When ScIrPdIn (space group I-4m2) is calculated with PBEsol, the volume per atom is 16.6 Å³ per atom. When BaZn (space group R-3m, #166) is calculated with PBEsol, the volume per atom is 37.3 Å³ per atom. When MgAg2SnTe4 (space group I-4) (+1.2% uniaxial strain along [100]) is calculated with PBEsol, the volume per atom is 32.7 Å³ per atom. Measurements on unstrained Ba2LaNbO6 (C2/m) find a volume of 15.61 Å³/atom (300 K, diffraction). We ran HSE06 on Ba2LaNbO6 (space group C2/m, #12) (uniaxially strained by -1% along [100]) and found that its volume per atom is 16.0 Å³ per atom.